First-principles data

Q: What does r²SCAN give for Al2AsSb (space group P3m1) (-3% biaxial strain in the (0001) plane, other dimensions held) (remark: without LO-TO splitting)?
A: The top optical phonon is 397 cm-1.

Task: estimate the PBEsol+D3(BJ) result for C (space group Fd-3m) (remark: without LO-TO splitting).
Answer: top optical phonon 1320 cm-1
In experiments on it, the highest zone-centre phonon is 1332 cm⁻¹ (diamond, single crystal, Raman).

Task: estimate the GFN1-xTB (tight binding) result for SnSi7C8 (space group #6) (remark: without LO-TO splitting).
Answer: top optical phonon 849 cm-1

Q: What does MACE-MPA-0 (machine-learned potential) give for PbTi2SnO6 (space group #123) (remark: without LO-TO splitting)?
A: The top optical phonon is 645 cm-1.

Task: estimate the GGA-PBEsol result for zirconium titanate (ZrTiO4) (space group #13) (remark: without LO-TO splitting).
Answer: top optical phonon 801 cm-1
Measurements on ZrTiO4 (zirconium titanate, Zr/Ti disordered, Pbcn) find a highest zone-centre phonon of 790 cm⁻¹ (powder, Raman spectroscopy).

Task: estimate the PET-OMAD-S (machine-learned potential) result for tetragonal yttrium dicarbide (space group #139) (remark: without LO-TO splitting).
Answer: top optical phonon 1641 cm-1

Task: estimate the SevenNet-0 (machine-learned potential) result for Sc2PbSnO6 (space group #123) (remark: without LO-TO splitting).
Answer: top optical phonon 631 cm-1

Q: What does GGA-PBEsol give for Ti3Al (space group P63/mmc) (remark: without LO-TO splitting)?
A: The top optical phonon is 323 cm-1.

Task: estimate the GFN1-xTB (tight binding) result for PbBi2Te4 (space group #119) (remark: without LO-TO splitting).
Answer: top optical phonon 156 cm-1

Task: estimate the GGA-PBE result for Cu2GaAlO4 (space group P-3m1) (remark: without LO-TO splitting).
Answer: top optical phonon 747 cm-1

Q: What does MACE-MPA-0 (machine-learned potential) give for CoNiAl2 (space group #31) (remark: without LO-TO splitting)?
A: The top optical phonon is 362 cm-1.

Task: estimate the PET-OMat-S (machine-learned potential) result for FePb2TaO6 (space group #25) (remark: without LO-TO splitting).
Answer: top optical phonon 691 cm-1

Q: What does GGA-PBEsol give for Al4SbPAs2 (space group #6) ((001)-plane biaxial strain: -3%, cell clamped out of plane) (remark: without LO-TO splitting)?
A: The top optical phonon is 430 cm-1.

Q: What does GGA-PBEsol give for zinc-blende mercuric selenide ((001) in-plane biaxial strain of +4.5%) (remark: without LO-TO splitting)?
A: The top optical phonon is 123 cm-1.
In experiments on unstrained HgSe (F-43m), the highest zone-centre phonon is 133 cm⁻¹ (90 K, Raman scattering).

Q: What does MACE-MPA-0 (machine-learned potential) give for AgAlSn (space group #107) (remark: without LO-TO splitting)?
A: The top optical phonon is 169 cm-1.

Q: What does PET-OMAD-S (machine-learned potential) give for In2AsSb (space group #156) (remark: without LO-TO splitting)?
A: The top optical phonon is 198 cm-1.